First-principles data

[DFT (r2SCAN)] V2PdC [R3m] (remark: without LO-TO splitting): top zone-centre optical mode = 710 cm^-1
[r2SCAN+D3(BJ)-ATM] TaMo3 [Immm]: D(E) averaged from about 0.2 eV below to about 0.2 eV above EF = 0.437 states/eV per atom, ⟨vF⟩ = 7.666 10⁵ m/s
[SevenNet-l3i5 (machine-learned potential)] Ti2FeIr2PdAl2 [P-4m2], -1% (001) biaxial strain: V/N = 14.2 Å³ per atom
[hybrid DFT (HSE06)] L12 PtAu3 [Pm-3m]: lowest optical phonon frequency at Γ (imaginary shown as negative) = 92.28 cm^-1
[DFT (PBEsol)] ordered Cs0.75Rb0.25AsH [P1], P = 1 GPa: lowest optical phonon frequency at Γ (imaginary shown as negative) = 40.22 cm^-1
[hybrid DFT (HSE06)] Zr5SiN8 [R-3m]: volumetric mass density = 5.616 g/cc, mean distance to the closest neighbouring atom = 2.040 Å, length of lattice vector a = 6.384 Å, unit-cell parameter c = 14.98 Å, average distance between Si and its 4 nearest neighbours = 2.015 Å, average distance between Zr and its 4 nearest neighbours = 2.142 Å
[hybrid DFT (HSE06)] LaLuCu2O2Se2 [P4mm]: calculated min. direct gap = 2.128 eV
[SOGGA11] ordered ZrNbAl0.75Ga0.25 [Amm2]: formation energy from the elements = -0.36 eV per atom
[MACE-MPA-0+D3(BJ) (machine-learned potential)] ordered K1.5Rb0.5GeAs2 [Cm], +2% uniaxial deformation along [100]: E_strained − E_unstrained = 1.214 meV per atom, uniaxial stress σ (positive in tension) = 0.635 GPa
[SevenNet-l3i5 (machine-learned potential)] 3C-AlN, +2% (001) biaxial strain: E_strained − E_unstrained = 6.461 meV per atom, mean biaxial stress (tension positive) = 4.722 GPa
[DFT (r2SCAN)] Ti4TaWAl6 [C2/m]: average distance between Ta and its 12 nearest neighbours = 2.820 Å, average distance between W and its 12 nearest neighbours = 2.808 Å
[DFT (r2SCAN)] K3Sc3Se2STe3 [Cm], -0.8% uniaxial strain along [100]: calculated Eg = 1.11 eV
[DFT (r2SCAN)] Cs2CdGeCl6 [Fm-3m]: lowest optical phonon frequency at Γ (imaginary shown as negative) = 44.20 cm^-1
[DFT (r2SCAN)] ordered GaAs0.8Sb0.2 [I-4m2]: volumetric mass density = 5.347 g/cc, mean distance to the closest neighbouring atom = 2.483 Å, length of lattice vector a = 4.077 Å, unit-cell parameter c = 28.78 Å, ⟨dNN⟩ (Ga site, 4-fold coordination) = 2.496 Å
[DFT (PBEsol)] WGa2 [Cmcm]: incompressibility = 179 GPa
[r2SCAN+rVV10] B3Al4P3As4 [R3m] (remark: doubtful: it includes the strain energy of another functional's geometry): formation energy from the elements = -0.23 eV per atom
[DFT (LDA)] Li3TaO4 [C2/m], -3% (001) biaxial strain: calculated min. direct gap = 2.220 eV; vs observed: unstrained Li3TaO4 (alloy, Fm-3m): smallest direct gap 4.95 eV (diffuse reflectance)
[DFT (r2SCAN)] Zn2Cu [P4/nmm], -3.6% biaxial strain in (001), no Poisson relaxation: D(E) averaged from about 0.2 eV below to about 0.2 eV above EF = 0.200 states/eV per atom, E_strained − E_unstrained = 27.28 meV per atom, mean biaxial stress (tension positive) = -10.14 GPa
[vdW-DF2] NiAuPb2 [P-3m1]: D(E) averaged from about 0.2 eV below to about 0.2 eV above EF = 0.669 states/eV per atom, ⟨vF⟩ = 6.172 10⁵ m/s
[hybrid DFT (HSE06)] Ga2AlSbAs2 [C222] (remark: doubtful: the cell and its end members may not have kept one structure): ΔH_mix relative to Ga2AlSb3 (F222) and Ga2AlAs3 (F222) = 28.13 meV per atom
[DFT (PBEsol)] Cs6OS2 [P-3m1]: calculated Eg = 2.16 eV
[DFT (PBEsol)] LaAgGa6 [P4/mmm]: elastic stiffness coefficient c33 = 144.1 GPa, elastic stiffness coefficient c44 = 45.50 GPa, VRH Poisson's ratio = 0.294, isotropic aggregate VP = 4.251 km/s, aggregate shear-wave velocity VS = 2.297 km/s, ΘD (elastic) = 284.5 K
[DFT (PBEsol)] ordered Sc0.5Al0.5N [P-4m2], -1% (001) biaxial strain: E_strained − E_unstrained = 1.490 meV per atom, mean biaxial stress (tension positive) = -1.903 GPa
[DFT (r2SCAN)] PbZn3Se2Te2 [R3m]: volumetric mass density = 5.873 g/cc, mean distance to the closest neighbouring atom = 2.606 Å, length of lattice vector a = 4.181 Å, unit-cell parameter c = 45.75 Å, ⟨dNN⟩ (Pb site, 4-fold coordination) = 3.072 Å
[DFT (r2SCAN)] Hf2V3Mn [R-3m]: V/N = 15.5 Å³ per atom
[hybrid DFT (HSE06)] Hf2ZrGa3 [Cmmm], +2.25% (001) biaxial strain: V/N = 18.9 Å³ per atom
[MACE-MPA-0 (machine-learned potential)] Ti3Pd2Zn [P4mm] (remark: doubtful: it relaxed to a cell whose proportions differ from the given one's by over 8%): incompressibility = 135 GPa
[PET-OMAD-S (machine-learned potential)] Pt2B [Pnnm]: formation energy from the elements = -0.23 eV per atom
[HSE06+D3(BJ)] Zr2SnS2Se4 [P3m1], +2.4% [11-20] uniaxial strain, lateral dimensions fixed: calculated Eg = 0.88 eV
[hybrid DFT (HSE06)] MgYGaGe2 [P3m1]: incompressibility = 68 GPa
[DFT (PBEsol)] SrYAgTe3 [Cmcm] (remark: doubtful): average high-frequency dielectric constant = 9.804, polarization-averaged long-wavelength refractive index = 3.131
[DFT (r2SCAN)] CeRuAsO [P4/nmm]: D(E) averaged from about 0.2 eV below to about 0.2 eV above EF = 0.596 states/eV per atom, spin polarization near EF = 63.25 %, maximum local spin moment = 0.770 Bohr magnetons